Within PBEsol, HfCo2Sn [P42/mmc] (no spin) is found to have a density of states within about 0.4 eV of the Fermi level of 0.893 states/eV per atom and an energy relative to the ferromagnetic start of -1.10 meV per Co atom.

Within WC, MnF3 [C2/c] (spins parallel) is found to have a volume of 12.6 Å³ per atom. Measurements on MnF3 (C2/c) find a volume of 12.55 Å³/atom (diffraction).

Gd2Ag2In [P4/mbm] was studied in PET-OMat-S (machine-learned potential), where its shear modulus (Hill average) equals 19.75 GPa, its Young's modulus (Hill average) equals 53.18 GPa, its elastic constant C11 equals 73.94 GPa, its elastic constant C12 equals 48.34 GPa, its elastic constant C13 equals 50.48 GPa and its elastic constant C33 equals 72.01 GPa.

Within SCAN+rVV10, Hf3B2N [P-3m1] is found to have a density of states within about 0.2 eV of the Fermi level of 0.250 states/eV per atom.

Within PBEsol, DyPtSb [I-4m2] is found to have a density of states within about 0.4 eV of the Fermi level of 1.770 states/eV per atom and a largest spin moment on one atom of 4.713 μB.

Within PET-OMat-S (machine-learned potential), MoNi3Ag4 [R3m] is found to have a formation energy of 0.31 eV per atom.

Mn2Nb2Cr3Ru [Pmmm] was studied in LDA (remark: doubtful), where its net magnetic moment equals 0.26 μB per atom.

LaY3Ag2 [P4/mmm] (+1.2% uniaxial strain along [110]) was studied in r2SCAN, where its lattice constant a equals 3.641 Å, its lattice constant c equals 12.64 Å, its density equals 6.158 g/cm³, its mean distance to the nearest neighbour equals 3.197 Å, its shortest distance from Y to its first shell of neighbours equals 3.099 Å and its longest distance from Y to its first shell of neighbours equals 3.178 Å.

ordered Mg0.5Cd0.5Te [P4/mmm] was studied in AM05, where its density of states within about 0.2 eV of the Fermi level equals 0.341 states/eV per atom and its mean Fermi velocity equals 3.970 10⁵ m/s.

Within SevenNet-l3i5 (machine-learned potential), La3TaSe7 [Cmcm] is found to have a volume of 28.5 Å³ per atom.

Na2Bi2O2SSe [P4mm] was studied in evGW0@r2SCAN, where its theoretical smallest direct gap equals 2.471 eV.

Hf2Fe7 [C2/m] (+3.38% shear strain between [100] and [010]) was studied in PBEsol, where its density of states within about 0.2 eV of the Fermi level equals 0.983 states/eV per atom, its spin polarisation near the Fermi level equals -20.44 %, its largest spin moment on one atom equals 2.110 μB, its energy relative to the unstrained cell equals 2.658 meV/atom and its shear stress equals 1.972 GPa.

PbFBr [P4/nmm] was studied in rVV10, where its bulk modulus equals 48 GPa.

Within r2SCAN, Nb4Pt3Rh [Pmmm] is found to have a density of 13.74 g/cm³, a mean distance to the nearest neighbour of 2.805 Å, a lattice constant a of 3.977 Å, a lattice constant b of 4.057 Å, a lattice constant c of 7.937 Å and a mean distance from the Pt site to its 12 nearest neighbours of 2.831 Å.

Within r2SCAN, Ba3PtPd8 [R-3m] is found to have an elastic constant C33 of 153.9 GPa, an elastic constant C44 of 34.60 GPa, a Poisson's ratio (Hill average) of 0.362, a longitudinal speed of sound in a polycrystal of 3.739 km/s, a transverse speed of sound in a polycrystal of 1.739 km/s and an elastic Debye temperature of 213.6 K.

Within PBEsol, cubic perovskite SrTiO3 (+2.4% biaxial strain in the (111) plane, other dimensions held) is found to have a lowest optical phonon at the zone centre (negative if imaginary) of -180.8 cm⁻¹, a mean electronic relative permittivity of 6.410, a long-wavelength refractive index (mean over directions) of 2.532 and a birefringence (extraordinary less ordinary index) of -0.016. In experiments on unstrained SrTiO3 (Pm-3m), the electronic permittivity is 6.1 (refractive index squared). In experiments on unstrained SrTiO3 (cubic, Pm-3m), the refractive index is 2.41 (mean index). In experiments on unstrained SrTiO3 (phase not stated), the size of the birefringence is 0.0024 (single crystal, fully 18O-substituted, approximate low-temperature maximum, under 1.40 kV/cm along [110], rotating analyzer).

In4AlNSb4 [R3m] was studied in vdW-DF-cx, where its density of states within about 0.2 eV of the Fermi level equals 0.187 states/eV per atom.

Cs2InF5 [P4/mmm] (+1.5% biaxial strain in the (001) plane) was studied in HSE06+BSE, where its binding energy of the lowest direct exciton equals 2.296 eV, its energy of the lowest bright exciton equals 5.142 eV and its refractive index at 589 nm with excitons equals 1.528.

Within HSE06, TlH2N [P21/m] (+1.5% biaxial strain in the (001) plane) (remark: doubtful: a label or description may not fit the structure that was computed) is found to have a theoretical smallest direct gap of 1.904 eV.

Within HSE06, Al2NbVO8 [Pmma] is found to have a lattice constant a of 5.805 Å, a lattice constant b of 5.791 Å, a lattice constant c of 8.188 Å, a density of 3.931 g/cm³, a mean distance to the nearest neighbour of 1.744 Å and a shortest distance from O to its first shell of neighbours of 1.703 Å.

Cd3ZnS3Te [P3m1] was studied in SevenNet-0+D3(BJ) (machine-learned potential), where its volume equals 25.8 Å³ per atom.

Ti6CrCo5 [Cmmm] was studied in MACE-MPA-0 (machine-learned potential), where its bulk modulus equals 172 GPa.

Within PBEsol, PbOsF6 [R-3] is found to have a density of states within about 0.2 eV of the Fermi level of 0.890 states/eV per atom, a spin polarisation near the Fermi level of -100 %, an elastic constant C11 of 51.42 GPa, an elastic constant C12 of 34.97 GPa, an elastic constant C13 of 23.41 GPa and an elastic constant C33 of 106.2 GPa.

Within PBEsol, Sr2ZnO2I2 [C2/m] is found to have a static dielectric constant of 12.1.